Calculated properties

- VRh3 (Pm-3m): DFT (r2SCAN) electronic density of states near the Fermi level (within about 0.2 eV) 0.554 states/eV per atom, average v_F 5.125 10⁵ m/s, shear modulus (VRH average) 171.5 GPa, E_Hill 427.2 GPa, elastic stiffness c11 444.9 GPa, elastic stiffness c12 197.1 GPa
- In2GaAlO6 (P-6m2), +1.6% uniaxial strain along [0001]: DFT (PBEsol) electron effective mass m* 0.23 m_e
- ZnGa2 (P4/mmm): DFT (LDA) electronic density of states near the Fermi level (within about 0.2 eV) 0.303 states/eV per atom, average v_F 12.16 10⁵ m/s
- Ta2Nb2Si3Ge (Pm), -1.5% biaxial strain in the (001) plane: DFT (PBEsol) lattice parameter a 4.845 Å, length of lattice vector b 3.180 Å, lattice parameter c 8.131 Å, calculated density 9.340 g/cm³, mean distance to the closest neighbouring atom 2.656 Å, minimum distance from Ta to its nearest neighbors 2.647 Å
- Ga2ScInO6 (R3): hybrid DFT (HSE06) theoretical bandgap 4.52 eV
- Ba2LaRuO6 (R-3), at 5 GPa: PBE0@PBE largest atomic spin magnetic moment 1.997 Bohr magnetons; vs lab value: Ba2LaRuO6 (P-1) at ambient pressure: ordered moment = 1.96 μB (powder, for Ru, neutron diffraction)
- CoNi2Pd (Cmmm): DFT (PBE) mean atomic volume 12.2 A^3/atom
- Mg2ZnO3 (P-3m1), uniaxial strain ∥ [0001]: +1.6%, transverse dimensions constant: GW (G0W0 from PBE) theoretical direct gap E_g,dir 5.118 eV
- Na6VO5 (Cmcm): PBE+U formation energy per atom -1.83 eV atom⁻¹
- Rb4SnO4 (P-1): revPBE (remark: doubtful: it includes the strain energy of another functional's geometry) formation energy per atom -1.32 eV atom⁻¹
- CsCl-type MnHg: PBEsol+SOC magnetic moment 0.00 μB/atom
- WMoSe4, sheet: DFT (PBE) lattice parameter a 3.320 Å, length of lattice vector b 5.751 Å, mean distance to the closest neighbouring atom 2.543 Å, thickness excluding van der Waals radii 3.348 Å